Computed values

## CdHgS₃Zn (#156)
Stillinger-Weber (force field) results
lowest ω_opt(Γ) (< 0 if imaginary): 62.81 cm^-1

## CuLaOSe (#129), +1% biaxial strain in the (001) plane
PET-OMAD-S (machine-learned potential) results
mean atomic volume: 17.7 Å³ per atom
measured: unstrained CuLaOSe (P4/nmm): volume = 18.19 Å³/atom (diffraction)

## zinc-blende InAs (F-43m), +1% biaxial strain in the (110) plane
DFT-PBE results
E(ε) − E(0): 1.415 meV atom⁻¹
half-trace of the in-plane stress tensor (compression negative): 0.948 GPa

## Ga₂NiRu (#123), +3% shear strain between [100] and [001]
DFT-PBEsol results
remark: doubtful: it includes the strain energy of another functional's geometry
E(ε) − E(0): 3.668 meV atom⁻¹

## Co2PtNi (C2/m), +1.2% biaxial strain in the (001) plane
DFT-PBE results
calculated energy gap: 0.00 eV

## Co3NiGe4 (R3), -0.8% biaxial strain in the (0001) plane
DFT (LDA) results
remark: doubtful: the k-mesh, or the interpolation on it, may be too coarse
near-Fermi-level density of states (DOS, window half-width ≈ 0.2 eV): 0.424 states/eV per atom

## C₃Si₂ (#160), -2% biaxial strain in the (11-20) plane
MACE-MPA-0 (machine-learned potential) results
mean atomic volume: 9.5 Å³ per atom

## F₆GaLiPd (#163), +2% biaxial strain in the (0001) plane
DFT-PBEsol results
mean atomic volume: 11.5 Å³ per atom

## ordered InP₀.₅Sb₀.₅ (#160), on the lattice of In2AsSb
PBE+D3 results
near-Fermi-level density of states (DOS, window half-width ≈ 0.2 eV): 0.068 states/eV per atom

## AlLa₂NiO₆ (#123)
PET-OMat-S (machine-learned potential) results
remark: without LO-TO splitting
highest-frequency Γ mode without LO–TO splitting: 653 cm^-1

## Se₂Si (#180)
PET-OMAD-S+D3(BJ) (machine-learned potential) results
mean atomic volume: 30.1 Å³ per atom
measured: Se2Si (Ibam): volume = 28.25 Å³/atom (diffraction)

## ordered Ge₀.₅SiSn₀.₅C (#156)
DFT-PBE results
near-Fermi-level density of states (DOS, window half-width ≈ 0.2 eV): 0.298 states/eV per atom

## NbS₈Sn₃ (#166)
PW91 results
calculated energy gap: 0.00 eV

## Ga₄NPSb₂ (#160)
DFT-PBEsol results
ΔHf: 0.03 eV atom⁻¹

## AgScSe2 (I41/amd)
PET-MAD-S 1.6 (machine-learned potential) results
mean atomic volume: 22.3 Å³ per atom

## C₇Ta₄Ti₂W (#8)
DFT-r2SCAN results
mean atomic volume: 10.8 Å³ per atom

## Cu3Au-type Cu₃Pd, -1% biaxial strain in the (111) plane
DFT-r2SCAN results
mean atomic volume: 12.2 Å³ per atom
measured: unstrained Cu3Pd (Pm-3m): volume = 12.56 Å³/atom (diffraction)

## Sc2GaAlO6 (Cm)
B3LYP results
remark: doubtful: the k-points may have missed a band edge, or a crossing of bands
calculated energy gap: 4.95 eV

## GeHfO₄ (#115)
DFT-PBE results
remark: doubtful
harmonic mean of the directional hole effective masses: 1.720 m_e

## CCsNS (#62), +0.5% biaxial strain in the (001) plane
PBE+D3(BJ) results
harmonic mean of the directional hole effective masses: 4.865 m_e

## OZn
DFT-PBEsol results
electron band mass: 0.13 m_e
measured: electron mass = 0.27 m_e (hexagonal, 300 K)

## ordered In₀.₂₅Ga₀.₂₅Al₀.₅N (#111), +0.5% biaxial strain in the (001) plane
r2SCAN+D3(BJ) results
E(ε) − E(0): 0.345 meV atom⁻¹
half-trace of the in-plane stress tensor (compression negative): 1.181 GPa

## ceria (CeO₂), -2% biaxial strain in the (111) plane
DFT-PBEsol results
E(ε) − E(0): 9.419 meV atom⁻¹
half-trace of the in-plane stress tensor (compression negative): -5.694 GPa

## MoN₂Nb (#166), on the lattice of ZrNbN2
DFT-PBE results
average nearest-neighbor distance ⟨dNN⟩: 2.250 angstrom
mean Mo-site bond distance (CN = 6): 2.256 angstrom